Calculated properties

[r2SCAN+rVV10] Heusler TmAu2In: V/N = 20.5 Å³/atom [measured: volume 20.14 Å³/atom (diffraction)]
[WC] orthorhombic CdZnTe2 [Pmn21]: V/N = 31.1 Å³/atom
[PBE+D3(BJ)] trigonal Nb2Se3Te [P3m1], +2% (0001) biaxial strain: V/N = 22.3 Å³/atom
[PBEsol] GeSiO4 [C2], +0.75% biaxial strain in the (001) plane: V/N = 16.0 Å³/atom
[PBEsol] tetragonal KFe2Sb2 [I4/mmm]: V/N = 22.3 Å³/atom
[PBEsol] KBiZr2O6 [I-42m]: V/N = 13.6 Å³/atom
[r2SCAN] hexagonal Mg2In2O5 [P63/mmc], +2% (11-20) biaxial strain: V/N = 13.2 Å³/atom
[EAM (force field)] AgAl4 [P-6m2], +2% biaxial strain in the (11-20) plane (remark: doubtful: it relaxed to a cell whose proportions differ from the given one's by over 8%): V/N = 17.3 Å³/atom
[PBE] A-type Y2O3, under 2.5 GPa: V/N = 13.5 Å³/atom [measured: Y2O3 (Ia-3) at ambient pressure: volume 14.81 Å³/atom (diffraction)]
[PET-MAD-S 1.6+D3(BJ) (machine-learned potential)] tetragonal AlPS4 [P-42c], +2.4% (001) biaxial strain: V/N = 24.5 Å³/atom [measured: unstrained AlPS4 (P222): volume 23.99 Å³/atom (diffraction)]
[PBE] Zn3SiO5 [P4/nmm], -0.5% biaxial strain in the (001) plane: V/N = 10.9 Å³/atom
[PBE] monoclinic Ta2TiVC4 [P2/m], +1% (001) biaxial strain: V/N = 10.5 Å³/atom
[GFN1-xTB (tight binding)] orthorhombic Ga3AlP4 [Pmm2]: V/N = 22.2 Å³/atom
[GFN1-xTB (tight binding)] monoclinic Pb5Se2Te3 [C2/m], +1% (001) biaxial strain: V/N = 28.8 Å³/atom
[PBEsol] monoclinic Cu2In2S3Se [C2]: V/N = 21.6 Å³/atom
[PBE] hexagonal TlSe [P63/mmc], +0.5% (0001) biaxial strain: V/N = 34.4 Å³/atom [measured: unstrained TlSe (I4/mcm): volume 28.02 Å³/atom (diffraction)]
[MACE-MPA-0 (machine-learned potential)] rhombohedral Al8P7N [R3m]: V/N = 19.4 Å³/atom
[PBE] hexagonal Na3Sb [P63/mmc], -0.8% (0001) biaxial strain: V/N = 29.4 Å³/atom [measured: unstrained Na3Sb (P63/mmc): volume 29.48 Å³/atom (diffraction)]
[PBE] CdZnSe2 [P63mc]: V/N = 26.7 Å³/atom
[PET-MAD-S 1.6+D3(BJ) (machine-learned potential)] MoSSe [P63mc], +1.5% biaxial strain in the (0001) plane: V/N = 19.6 Å³/atom
[EAM (force field)] cubic CuWMoAl [F-43m]: V/N = 15.7 Å³/atom
[PBEsol] LiNbO3 [C2/m]: V/N = 11.9 Å³/atom [measured: LiNbO3 (R3c): volume 10.62 Å³/atom (293 K, diffraction)]
[PBE] cubic ScAg2Mg [Fm-3m], -3.6% (110) biaxial strain: V/N = 18.4 Å³/atom
[PBE+D3(BJ)] wurtzite SiC, B4-type starting model: V/N = 10.4 Å³/atom [measured: volume 10.34 Å³/atom (diffraction)]
[PET-OMAD-S (machine-learned potential)] monoclinic Tl2PbSe3 [C2/m]: V/N = 27.0 Å³/atom
[PBEsol] monoclinic TiSi2O6 [C2], -2.4% uniaxial deformation along [010]: V/N = 13.2 Å³/atom
[PET-OMAD-S (machine-learned potential)] monoclinic CdHg2Se3 [Cm]: V/N = 28.6 Å³/atom
[r2SCAN+rVV10] cubic GeBr4 [P-43m]: V/N = 34.6 Å³/atom [measured: GeBr4 (P21/c): volume 34.68 Å³/atom (93 K, diffraction)]
[PBE] zinc-blende ZrC [F-43m]: V/N = 16.5 Å³/atom [measured: ZrC (Fm-3m): volume 12.98 Å³/atom (298 K, diffraction)]
[PBE] trigonal Al2YScO6 [P3m1]: V/N = 11.1 Å³/atom
[PBE] tetragonal CuRhO2 [I41/amd]: V/N = 10.9 Å³/atom [measured: CuRhO2 (R-3m): volume 11.71 Å³/atom (diffraction)]
[GFN1-xTB (tight binding)] monoclinic GeSi5N8 [Pm]: V/N = 11.6 Å³/atom